Simulation summary

compound, symmetry, case, theory, VBM depth below vacuum [eV], measured
hawleyite (CdS), -, "(110) face, 8.4 Å film", DFT (PBE), 6.02, "CdS (phase not stated): ionisation energy = 6.7 eV (single crystal, (110) face, 1x1 surface)"
CdZnTe2, P3m1, "(11-20) face, 9.0 Å film", DFT (PBE), 5.40, -
Sc2InN3, P-3m1, "(10-10) surface, 8.4 Å film", DFT (PBE), 3.71, -
GeS2-II, -, "(110) face, 9.8 Å film", rSCAN, 6.96, -
Ga2S2Se, Cc, "(010) face, 13.1 Å film", DFT (PBEsol), 6.04, -
NbN, I41md, "(110) face, 5.1 Å film", DFT (PBE), 3.00, -
Sn2GeSe6, C2/m, "2D sheet, 3 layers", revTPSS, 5.86, -
Sc2InAlN4, R-3m, "(11-20) face, 7.9 Å film", DFT (LDA), 4.03, -
CsCd4P3, R-3m, "(11-20) surface, 6.5 Å film", r2SCAN+D3(BJ)-ATM, 4.19, -
Bi5SbTe9, Cm, "2D sheet, 1 layer", DFT (LDA), 5.44, -
In2AlP2As, P3m1, "(11-20) face, 4.1 Å film", RPBE, 5.34, -
CdBe4S3Se2, R3m, "(11-20) face, 5.4 Å film", DFT (PBEsol), 6.21, -
orthorhombic MoO3, -, "2D sheet, 1 layer", r2SCAN+rVV10, 8.85, MoO3 (Pnma): ionisation energy = 9.5 eV
SnC, P63mc, "(10-10) face, 12.3 Å film, hydrogen-capped", DFT (PBEsol), 4.44, -
monoclinic Y2O3, C2/m, "(100) surface, 4.5 Å film", DFT (r2SCAN), 5.25, -
rutile (TiO2), -, "(110) face, 6.4 Å film", hybrid DFT (HSE06), 8.61, "ionisation energy = 7.67 eV (single crystal, (110) face, UPS work function plus XPS valence-band edge)"
alpha-quartz GeO2, -, "(0001) face, 9.6 Å film", HSE06@PBE, 9.62, -
In2GaAs2Sb, P3m1, "(11-20) surface, 8.6 Å film", DFT (PBEsol), 4.77, -
ZrSiO4, I41/amd, "(110) surface, 4.6 Å film", DFT (LDA), 8.06, -
HfZrS4, C2/m, "2D sheet, 2 layers", DFT (LDA), 6.50, -
Cd3SSeTe, P3m1, "(11-20) face, 4.3 Å film", hybrid DFT (HSE06), 6.18, -
CdSb, Pbca, "(010) face, 12.2 Å film", PBE+D3(BJ), 4.32, -
LaSbTe, P4/nmm, "(100) face, 4.4 Å film", DFT (PBEsol), 4.89, -
β-Si3N4, -, "(0001) face, 7.3 Å film", PBEsol+D3(BJ), 5.81, -